{"formula": "Rb2NiTeO6", "sg": "No. 164", "xc": "r²SCAN+U", "mean surface energy of the equilibrium shape [J/m²]": 0.31, "share of the equilibrium shape on its main form of face [%]": 84, "flatness of the equilibrium shape": 1, "elongation of the equilibrium shape": 4.9, "formation energy of a 5 nm particle [eV per atom]": -1.280}
{"formula": "OsPd12Pt12Cu7", "sg": "Pm-3m", "case": "(111) surface, slab: large", "xc": "DFT (r2SCAN)", "adsorption energy of H2O by r2SCAN [eV]": -0.84, "adsorption energy of NH3 by r2SCAN [eV]": -1.58, "adsorption energy of H2O less that of NH3 by r2SCAN [eV]": 0.75}
{"formula": "KCu5Si3", "sg": "No. 63", "case": "(041) face", "xc": "DFT (r2SCAN)", "surface energy [J/m2]": 0.9}
{"formula": "Li2CdSiS4", "sg": "No. 121", "case": "(001) face", "xc": "HSE06, as a correction to r²SCAN+rVV10", "ionisation energy by HSE06 at the most stable face [eV]": 7.37, "electron affinity by HSE06 [eV]": 4.94}
{"formula": "Be5Sb2Te4", "sg": "No. 141", "case": "(103) face", "xc": "r²SCAN+rVV10", "remark": "may be polar", "surface energy [J/m2]": 0.7}
{"formula": "Ba5In3HfTa3O18", "sg": "No. 10", "xc": "DFT (r2SCAN)", "density [g/cm³]": 7.94, "energy above competing phases [meV/atom]": 31, "cohesive energy [eV/atom]": 6.29}
{"formula": "Ti5N6", "sg": "No. 143", "xc": "DFT (r2SCAN)", "net magnetic moment [μB/atom]": 0.0}
{"formula": "austenite (Fe)", "case": "(111) face", "xc": "DFT (r2SCAN)", "adsorption energy of F by r2SCAN [eV]": -1.45}
{"formula": "Sr3Fe2TiO9", "sg": "No. 123", "xc": "r²SCAN+U", "density [g/cm³]": 5.40, "states at Fermi level [per eV per atom]": 0.07}
{"formula": "Na2HgGeO4", "sg": "No. 31", "case": "H_i", "xc": "a hydrogen-like model (on r²SCAN's band mass)", "remark": "a hydrogen-like estimate", "defect's deepest level by DD-RSH-CAM, from the nearer band edge [eV]": 0.07, "interstitial hydrogen's donor level below the conduction-band bottom, by DD-RSH-CAM [eV]": 0.07}
{"formula": "In3AlO6", "sg": "No. 148", "xc": "G0W0 with the Bethe-Salpeter equation (from r²SCAN)", "energy of the lowest direct exciton by G0W0 and the Bethe-Salpeter equation [eV]": 3.74, "theoretical binding energy of the exciton that the optical gap counts [eV]": 0.23}
{"formula": "Bi2MgS4", "sg": "C2/m", "case": "(510) surface", "xc": "DFT (r2SCAN)", "surface energy [J/m2]": 0.4}
{"formula": "Mg11InSe4S8", "sg": "No. 1", "xc": "DFT (r2SCAN)", "electronic permittivity by r2SCAN": 4.47}
{"formula": "Pb2Hf5N4", "sg": "No. 166", "xc": "DFT (r2SCAN)", "formation energy [eV/atom]": -1.4}
{"formula": "TlSc3S5", "sg": "C2/m", "xc": "hybrid DFT (HSE06)", "theoretical band gap [eV]": 2.4}
{"formula": "Mg2ThS4", "sg": "No. 62", "case": "(001) face", "xc": "DFT (r2SCAN)", "surface energy [J/m2]": 0.6}
{"formula": "NiCu4Zn", "sg": "No. 5", "case": "(001) face", "xc": "DFT (r2SCAN)", "adsorption energy of whole H2 in r2SCAN [eV]": -0.45}
{"formula": "Cs3Gd2I9", "sg": "No. 194", "xc": "PBEsol ΔSCF, scaled to measurement", "estimated energy of Ce³⁺'s lowest 4f-5d absorption [eV]": 3.06}
{"formula": "RbKTiO2(O2)", "sg": "Cc", "xc": "DFT (r2SCAN)", "hole self-trapping energy [eV]": 1.31, "depth of the self-trapped hole's level [eV]": 2.76}
{"formula": "CsInO2", "sg": "R-3m", "xc": "DFT (r2SCAN)", "bulk modulus [GPa]": 95}
{"formula": "Li15MnO7N", "sg": "No. 6", "xc": "PBE0", "density [g/cm³]": 2.42, "energy above competing phases [meV/atom]": 149}
{"formula": "FeNiAl2", "sg": "No. 225", "xc": "DFT (r2SCAN)", "bulk modulus [GPa]": 150}
{"formula": "Zr2Sn", "sg": "No. 194", "xc": "DFT (r2SCAN)", "remark": "with spin-orbit coupling", "energy above competing phases [meV/atom]": 31}
{"formula": "Pd3Pt3GeSb2", "sg": "P-62m", "xc": "DFT (LDA)", "volume [Å³/atom]": 16}
{"formula": "In3GaSe3", "sg": "Pnnm", "xc": "hybrid DFT (HSE06)", "volume [Å³/atom]": 28}
{"formula": "AlGeAsO6", "sg": "No. 31", "xc": "r²SCAN+rVV10", "shear modulus [GPa]": 135, "Young's modulus [GPa]": 337}
{"formula": "SrTm2O4", "sg": "No. 63", "xc": "hybrid DFT (HSE06)", "remark": "4f levels left out", "theoretical band gap [eV]": 4.8}
{"formula": "Ti5Ge3", "sg": "No. 193", "xc": "DFT (r2SCAN)", "volume [Å³/atom]": 16, "observed": "volume 16.06 Å³/atom (diffraction)"}
{"formula": "LiReO4", "sg": "No. 137", "xc": "DFT (r2SCAN)", "volume [Å³/atom]": 15, "observed": "LiReO4 (P-1): volume 14.47 Å³/atom (diffraction)"}
{"formula": "WReC", "sg": "P63mc", "xc": "DFT (r2SCAN)", "volume [Å³/atom]": 12}
{"formula": "La3AgO6", "sg": "No. 10", "case": "(110) face", "xc": "DFT (r2SCAN)", "ionization energy [eV]": 5.6}
{"formula": "HgCdTeSe", "sg": "No. 24", "xc": "r²SCAN+rVV10", "formation energy [eV/atom]": -0.4}